DFT results

Within RPBE, Tl2Ag2HfTe4 (P42/mcm) (compare: mixture) is found to have a volume V from the Hammer–Hansen–Nørskov functional (RPBE) of 38.09 Å³/atom and an energy of formation E_f at the RPBE level of -0.471 eV atom⁻¹.

Within RPBE, SrZn2 (Imma) (compare: elements) is found to have a volume V from the Hammer–Hansen–Nørskov functional (RPBE) of 25.56 Å³/atom and an energy of formation E_f at the RPBE level of -0.237 eV atom⁻¹. In the lab, SrZn2 (Imma) shows a volume of 24.28 Å³/atom (diffraction).

Within RPBE, Ta3Zn2BiO12 (P-421m) (compare: mixture) is found to have a volume V from the Hammer–Hansen–Nørskov functional (RPBE) of 12.55 Å³/atom and an energy of formation E_f at the RPBE level of -1.946 eV atom⁻¹.

Within RPBE, CsBe2ScAl6V2O18 (R-3m) (compare: mixture) is found to have a volume V from the Hammer–Hansen–Nørskov functional (RPBE) of 12.78 Å³/atom and an energy of formation E_f at the RPBE level of -2.657 eV atom⁻¹.